Computed values

compound & symmetry & system & functional & remark & result & observed \\
\hline
Co2Fe & I4/mcm & - & vdW-DF-cx & - & net magnetization 1.53 μB per atom & - \\
CdNa$_{6}$Ge$_{2}$(010) & C2/m & d$_{slab}$ = 5.2 Å & PBEsol & - & DOS near E$_{F}$ (about ±0.2 eV) 0.240 states/eV per atom & - \\
CrCu$_{2}$Se$_{4}$ & P-42m & - & r2SCAN+rVV10 & - & calculated VBM–CBM gap 0.15 eV & - \\
low-cristobalite AlPO4 & C2221 & (110) surface, 5.1 Å film & r²SCAN & - & electron affinity (EA) 2.18 eV & - \\
TiHf$_{3}$O$_{8}$ & Pm & P incorporated on the O sublattice (PO) (site 4 of 8), on 1 of 32 sublattice sites & r²SCAN & doubtful: two programs disagree under PBEsol & substitutional energy 7.49 eV & - \\
Al$_{7}$Ag$_{2}$Y$_{2}$Sr & R-3m & - & r²SCAN & - & lattice parameter a 5.613 Å; unit cell dimension c 26.52 Å & - \\
inverse perovskite Ba3PbO & Pm-3m & - & vdW-DF & - & mean atomic volume 35.2 Å3/atom & volume = 32.54 Å³/atom (diffraction) \\
Ba3CaTe4 & P2/c & - & r²SCAN & - & ΔE$_{f}$ -2.04 eV per atom & - \\
Co2AlSi2 & P-3m1 & Fe substituting for Co, 1 in 18 & r²SCAN & - & substitutional energy 0.85 eV & - \\
InSc$_{2}$Y$_{3}$N$_{6}$ & C2/m & La incorporated on the Y sublattice (LaY) (site 1 of 2), on 1 of 9 sublattice sites & r2SCAN+SOC & doubtful: the cells may differ in a second way, such as a distortion that only some of them made, so their differences needn't come from the stated change & substitutional energy 1.78 eV & - \\
InNiRhMg & F-43m & - & BLYP & doubtful: it includes the strain energy of another functional's geometry & ΔE$_{f}$ -0.32 eV per atom & - \\
Cd$_{4}$MgO$_{5}$ & I4/m & - & r²SCAN & - & ΔE$_{f}$ -1.57 eV per atom & - \\